Simulation summary

Q: What does revPBE+D3 give for orthorhombic CuGeO3 (space group Pmma)?
A: The a-axis length is 8.319 Å, the b is 2.985 Å and the length of lattice vector c is 4.883 Å.
When it is measured, a = 8.47, b = 2.941, c = 4.81 Å (diffraction, on the paper's own axes).

Q: What does LAK give for orthorhombic ZnCs₂Ge₃Te₈ (space group P2₁2₁2₁)?
A: The a-axis length is 8.395 Å, the b is 13.817 Å and the length of lattice vector c is 19.412 Å.
As measured, ZnCs2Ge3Te8 (P212121) has a = 8.134, b = 13.114, c = 18.826 Å (293 K, diffraction, on the paper's own axes).

Q: What does B3LYP give for hexagonal Ti₅Ge₃ (space group P6₃/mcm)?
A: The a-axis length is 7.584 Å and the length of lattice vector c is 5.237 Å.
Experiment gives Ti5Ge3 (P63/mcm) a = 7.537, c = 5.223 Å (Mn5Si3 type, X-ray diffraction).

Task: estimate the vdW-DF-cx result for orthorhombic HgBaS₂ (space group Pmc2₁).
Answer: a-axis length 4.198 Å, b 14.271 Å and length of lattice vector c 7.284 Å
In experiments on it, a = 4.217, b = 14.409, c = 7.335 Å (296 K, diffraction, on the paper's own axes).

Q: What does r2SCAN give for tetragonal InPS₄ (space group I-4)?
A: The a-axis length is 5.772 Å and the length of lattice vector c is 9.016 Å.
As measured, it has a = 5.623 Å (tetragonal).

Q: What does r²SCAN-L give for paraelectric SbSI?
A: The a-axis length is 8.829 Å, the b is 4.110 Å and the length of lattice vector c is 10.540 Å.
As measured, it has a = 8.533, b = 4.104, c = 10.142 Å (powder, 300 K, synchrotron XRD, on the paper's own axes).

Task: estimate the rev-vdW-DF2 result for orthorhombic Au₃Ho (space group Pmmn).
Answer: a-axis length 4.994 Å, b 6.104 Å and length of lattice vector c 5.106 Å
Measurements on it find a = 4.966, b = 6.06, c = 5.086 Å (diffraction, on the paper's own axes).

Q: What does vdW-DF-cx give for orthorhombic VNa₃B₆O₁₃ (space group P2₁2₁2₁)?
A: The a-axis length is 7.697 Å, the b is 10.222 Å and the length of lattice vector c is 12.507 Å.
As measured, it has a = 7.736, b = 10.188, c = 12.57 Å (273 K, diffraction, on the paper's own axes).

Q: What does PBE give for Ca2N (space group R-3m)?
A: The a-axis length is 3.604 Å and the length of lattice vector c is 19.256 Å.
Experimentally, Ca2N (R-3m) has a = 3.627, c = 18.972 Å (298 K, diffraction).

Q: What does r²SCAN-L give for tetragonal Al₃Zr?
A: The a-axis length is 3.990 Å and the length of lattice vector c is 17.190 Å.
Experiment gives it a = 4.009, c = 17.261 Å (diffraction).

Task: estimate the PBE+D3 result for tetragonal ZnCu₂GeSe₄ (space group I-4).
Answer: a-axis length 5.584 Å and length of lattice vector c 11.099 Å
Measurements on ZnCu2GeSe4 (I-4) find a = 5.608, c = 11.037 Å.

Task: estimate the HSE06+D3 result for tetragonal CsAuI3 perovskite (space group I4/mmm).
Answer: a-axis length 8.135 Å and length of lattice vector c 11.914 Å
In the lab, it shows a = 8.285, c = 12.085 Å (tetragonal distorted perovskite, single crystal, 298 K, single-crystal X-ray diffraction).

Q: What does AM05 give for GdNi (space group Cmcm)?
A: The a-axis length is 3.675 Å, the b is 10.163 Å and the length of lattice vector c is 4.177 Å.
Experiment gives it a = 3.764, b = 10.329, c = 4.242 Å (diffraction, on the paper's own axes).

Task: estimate the vdW-DF-cx result for orthorhombic VOCl (space group Pmmn).
Answer: a-axis length 3.179 Å, b 3.852 Å and length of lattice vector c 7.605 Å
Experiment gives it a = 3.3, b = 3.78, c = 7.91 Å (diffraction, on the paper's own axes).

Task: estimate the RPBE result for D022 Al₃V.
Answer: a-axis length 3.796 Å and length of lattice vector c 8.365 Å
In the lab, Al3V (I4/mmm) shows a = 3.78, c = 8.321 Å (diffraction).

Q: What does HSEsol give for Rh?
A: The a-axis length is 3.749 Å.
In the lab, Rh (Fm-3m) shows a = 3.805 Å (fcc).

Q: What does B3LYP give for AuCu3-type Pt₃Lu?
A: The a-axis length is 4.124 Å.
Experimentally, it has a = 4.027 Å (X-ray powder diffraction).

Task: estimate the r²SCANh result for hexagonal In₂SrAs₂ (space group P6₃/mmc).
Answer: a-axis length 4.241 Å and length of lattice vector c 18.190 Å
In experiments on In2SrAs2 (P63/mmc), a = 4.222, c = 18.11 Å (hexagonal EuIn2P2 type, single crystal, 200 K, single-crystal X-ray diffraction).

Task: estimate the r²SCAN+D3 result for orthorhombic InBiBa₂S₅ (space group Cmc2₁).
Answer: a-axis length 4.169 Å, b 18.323 Å and length of lattice vector c 12.811 Å
When it is measured, a = 4.253, b = 18.252, c = 12.685 Å (293 K, diffraction, on the paper's own axes).

Task: estimate the PBE result for cubic FeNbSb (space group F-43m).
Answer: a-axis length 5.958 Å
Measurements on FeNbSb (F-43m) find a = 5.95 Å (half-Heusler).

Q: What does SCAN give for pseudobrookite-type Ti₂MgO₅?
A: The a-axis length is 3.723 Å, the b is 9.695 Å and the length of lattice vector c is 9.983 Å.
When Ti2MgO5 (Cmcm) is measured, a = 3.745, b = 9.728, c = 9.99 Å (diffraction, on the paper's own axes).

Task: estimate the HSE06+D3 result for defect chalcopyrite In₂CdTe₄.
Answer: a-axis length 6.185 Å and length of lattice vector c 12.265 Å
Experimentally, it has a = 6.205, c = 12.4 Å (thiogallate).

Task: estimate the PBE0 result for tetragonal TlInTe2 (space group I4/mcm).
Answer: a-axis length 8.643 Å and length of lattice vector c 7.276 Å
Experimentally, TlInTe2 (I4/mcm) has a = 8.494 Å.

Task: estimate the vdW-DF-cx result for monoclinic Ga₂S₃.
Answer: a-axis length 11.089 Å, b 6.379 Å, length of lattice vector c 7.028 Å and β angle 121.02 °
Experimentally, it has a = 11.121, b = 6.409, c = 7.012 Å (powder, synchrotron X-ray diffraction, on the paper's own axes).

Task: estimate the rVV10 result for trigonal Bi₂Cs₃Br₉ (space group P-3m1).
Answer: a-axis length 7.927 Å and length of lattice vector c 9.870 Å
Experimentally, it has a = 7.956, c = 9.841 Å (powder XRD).

Q: What does vdW-DF3-opt2 give for NaCl?
A: The a-axis length is 5.592 Å.
As measured, it has a = 5.64 Å (298 K).

Task: estimate the RPBE result for willemite-type Zn₂GeO₄.
Answer: a-axis length 14.614 Å and length of lattice vector c 9.760 Å
As measured, it has a = 14.22, c = 9.48 Å.

Q: What does optB86b-vdW give for ScNi (space group Pm-3m)?
A: The a-axis length is 3.138 Å.
In experiments on ScNi (Pm-3m), a = 3.171 Å (diffraction).

Q: What does r²SCAN+D3 give for tetragonal CrYO₄ (space group I4₁/amd) (remark: D3 may have made this false)?
A: The a-axis length is 7.095 Å and the length of lattice vector c is 6.232 Å.
Measurements on it find a = 7.089, c = 6.281 Å (zircon, 300 K, powder XRD).

Q: What does PBE give for hexagonal WC (space group P-6m2)?
A: The a-axis length is 2.922 Å and the length of lattice vector c is 2.847 Å.
When it is measured, a = 2.907, c = 2.836 Å (WC type).

Q: What does MS2 give for CdCl2-type NiI2 (space group R-3m)?
A: The a-axis length is 3.926 Å and the length of lattice vector c is 20.890 Å.
Experiment gives it a = 3.892 Å (CdCl2 type).

Q: What does RPBE give for KTP-type RbTiO₅P?
A: The a-axis length is 13.320 Å, the b is 6.687 Å and the length of lattice vector c is 10.777 Å.
As measured, RbTiO5P (Pna21) has a = 12.963, b = 6.503, c = 10.562 Å (293 K, diffraction, on the paper's own axes).